Computed values

HSE06 run on ZnMg₃S₄ (space group Pmn2₁, orthorhombic) finished: calculated direct gap Eg^dir = 4.31 eV
r2SCAN run on Cu2ZnSiTe4 (space group I-4), neutral Cu vacancy finished: net magnetic moment of the vacancy supercell relative to the pristine supercell = 0.00 μB
r2SCAN run on Ga₂CoFe₅ (space group Pbam, orthorhombic) finished: net magnetization = 1.78 μ_B/atom
r2SCAN run on Sc3Hf4N8 (space group C2/m) finished: G = 168 GPa, Young's modulus (Y) = 403 GPa
derived from HSE06, and from the study of self-trapping (r2SCAN+rVV10, with the carrier's self-interaction removed), with any spin-orbit correction run on CsSb₂S₄ (space group P1̄, triclinic) finished: calculated Eg (incl. any SOC shift) − STH level depth = 1.00 eV
r2SCAN run on Fe₁₅MnP₆₄ (space group C2, monoclinic) finished: mass per unit volume = 4.23 g/cc, energy relative to competing phases = 32 meV atom⁻¹, E_coh = 3.94 eV per atom
r2SCAN run on TbY2Ni (space group Pnma), (110) surface finished: electron work function = 3.28 eV
r2SCAN+rVV10 run on Tl2ErCl5 (space group Pnma), (100) surface finished: surface energy = 0.27 J/m2
the study of a defect (r2SCAN, against HSE06's band edges) run on ZnO (zinc(II) oxide), Au substituting for Zn finished: defect formation energy E_f (EF at midgap, most favorable chemical potentials) = 2.90 eV
r2SCAN run on AlTa3N4 (space group Pm-3m) finished: mass per unit volume = 12.57 g/cc, energy relative to competing phases = 570 meV atom⁻¹, E_coh = 6.68 eV per atom, total density of states (TDOS) at EF = 0.44 per eV per atom
OFR2 run on cubic Laves phase Ni₂Ca finished: calculated E_gap = 0.00 eV [expt.: band gap 0 eV (a metal, no gap)]
a hybrid's calculation of manganese's light (HSE06 ΔSCF on r2SCAN+U's structure, scaled to measurement) run on CdHCl₃ (space group P2₁/m, monoclinic) finished: Eem(Mn²⁺) = 1.772 eV